crystal & symmetry & case & method & remark & result & experimental value \\
\hline
half-Heusler ThRhSb & - & substitutional phosphorus on the antimony site, 1 in 8 & HLE16 & - & calculated widest gap in the density of states around EF 0.603 eV; calculated energy gap between occupied and unoccupied states 0.603 eV & - \\
Cs₂Sb & Pnma, #62 & - & HSE06 & - & calculated widest gap in the density of states around EF 0.782 eV; calculated energy gap between occupied and unoccupied states 0.782 eV & - \\
HfSn2SiO8 & Immm & - & LMBJ & - & calculated widest gap in the density of states around EF 4.266 eV; calculated energy gap between occupied and unoccupied states 4.266 eV & - \\
Rb₂Ag₂ZrSe₂Te₂ & C2, #5 & neutral antisite tellurium on the silver sublattice (site 2 of 2), 36-atom cell & GGA-PBEsol & - & calculated widest gap in the density of states around EF 0.992 eV; calculated energy gap between occupied and unoccupied states 0.000 eV & - \\
orthorhombic gadolinium orthoaluminate & - & substitutional arsenic on the aluminum site, 1 in 8 & DD-PBE0 & doubtful & calculated widest gap in the density of states around EF 5.136 eV & undoped GdAlO3 (Pnma): optical gap 7.08 eV (host exciton energy) \\
NaFeSO₄F & P1̄, #2 & substitutional selenium on the oxygen site (site 4 of 4), 1 in 16 & HSE06 & - & calculated widest gap in the density of states around EF 3.853 eV; calculated energy gap between occupied and unoccupied states 3.853 eV; M_tot per cell 0.000 μB; largest atomic spin magnetic moment 3.556 μB & - \\
Pb4SnS4Se & C2 & Sb substituting for Sn, 1 in 5 & HSE06 & doubtful: the cells may differ in a second way, such as a distortion that only some of them made, so their differences needn't come from the stated change & calculated widest gap in the density of states around EF 0.745 eV & - \\
potassium tantalum oxide & C2/m, #12 & substitutional hafnium on the tantalum site, 1 in 6 & TASK & - & calculated widest gap in the density of states around EF 3.613 eV; calculated energy gap between occupied and unoccupied states 1.430 eV & KTaO3 (Pm-3m): band gap 3.6 eV (n-type) \\
TiSi₆C₇ & Imm2, #44 & substitutional germanium on the silicon site (site 1 of 3), 3.33% Ge & HSE06 & - & calculated widest gap in the density of states around EF 1.992 eV; calculated energy gap between occupied and unoccupied states 1.992 eV & - \\
K₂SrCd₂O₄ & C2/m, #12 & substitutional rubidium on the potassium site, 1 in 6 & HSE06 & - & calculated widest gap in the density of states around EF 2.716 eV; calculated energy gap between occupied and unoccupied states 2.716 eV & - \\
GaAlSb2 & I-42d & - & GW (G₀W₀@HSE06) & - & calculated widest gap in the density of states around EF 1.321 eV; calculated energy gap between occupied and unoccupied states 1.321 eV & - \\
BaCF & C2/m & P substituting for C, 1 in 8 & HSE06 & - & calculated widest gap in the density of states around EF 2.363 eV; calculated energy gap between occupied and unoccupied states 0.762 eV; M_tot per cell 1 μB; largest atomic spin magnetic moment 0.224 μB & - \\
In₅GaSe₄S₂ & P3m1, #156 & neutral gallium self-interstitial, 36-atom cell & r²SCAN+D3(BJ) & - & calculated widest gap in the density of states around EF 0.986 eV; calculated energy gap between occupied and unoccupied states 0.000 eV & - \\
POF & P2₁, #4 & neutral fluorine vacancy defect, 36-atom cell & rVV10 & - & calculated widest gap in the density of states around EF 1.327 eV; calculated energy gap between occupied and unoccupied states 1.327 eV & - \\
lead tetroxide & Pbam, #55 & - & vdW-DF2 & - & calculated widest gap in the density of states around EF 0.895 eV; calculated energy gap between occupied and unoccupied states 0.895 eV & Pb3O4 (red lead, P42/mbc): band gap 2.25 eV \\
InGaAl₂P₄ & I4̄, #82 & neutral phosphorus vacancy defect, 32-atom cell & HSE06 & doubtful: the run may have ended in a false, metastable or unconverged electronic or spin state & calculated widest gap in the density of states around EF 1.103 eV; M_tot per cell 0.000 μB; largest atomic spin magnetic moment 0.000 μB & - \\
Cd₂HgS₂Te & I4̄m2, #119 & - & DD-r²SCANH & - & calculated widest gap in the density of states around EF 1.247 eV; calculated energy gap between occupied and unoccupied states 1.247 eV & - \\
zinc telluride & F4̄3m, #216 & substitutional beryllium on the zinc site, 1 in 16 & HSE06 & - & calculated widest gap in the density of states around EF 2.280 eV; calculated energy gap between occupied and unoccupied states 2.280 eV & undoped ZnTe (zinc blende, F-43m): band gap 2.25 eV \\
KThCuS₃ & Cmcm, #63 & neutral antisite copper on the sulfur sublattice (5-fold site), 36-atom cell & r²SCAN & - & calculated widest gap in the density of states around EF 1.311 eV; calculated energy gap between occupied and unoccupied states 0.543 eV & undoped KThCuS3 (Cmcm): optical gap 2.95 eV (at an unstated temperature, by optical spectroscopy) \\
In₂GaAl₃P₆ & P3m1, #156 & - & B3PW91 & - & calculated widest gap in the density of states around EF 2.322 eV; calculated energy gap between occupied and unoccupied states 2.322 eV & - \\
Zr₃Ge₂SiN₈ & Imm2, #44 & substitutional indium on the zirconium site (6-fold site), 1 in 6 & HSE06 & doubtful & calculated widest gap in the density of states around EF 1.404 eV; M_tot per cell 0.500 μB; largest atomic spin magnetic moment 0.121 μB & - \\
H₃GaNF₃ & C2, #5 & - & HLE16 & - & calculated widest gap in the density of states around EF 6.928 eV; calculated energy gap between occupied and unoccupied states 6.928 eV & - \\
SnSiGe2 & Pmc21 & - & HSE06 & - & calculated widest gap in the density of states around EF 0.384 eV; calculated energy gap between occupied and unoccupied states 0.384 eV & - \\
ordered Sn₀.₁₂₅Ge₀.₈₇₅Se & Pm, #6 & - & r²SCAN+rVV10 & - & calculated widest gap in the density of states around EF 1.039 eV; calculated energy gap between occupied and unoccupied states 1.039 eV & - \\